DFT results

magnesium telluride (MgTe) in #160, +0.5% isotropic strain within the (0001) plane; PBEsol+D3(BJ); theoretical VBM–CBM gap 2.47 eV [experiment: unstrained MgTe (F-43m): band gap 3.5 eV (quoted in the Experimental column of Table 1)]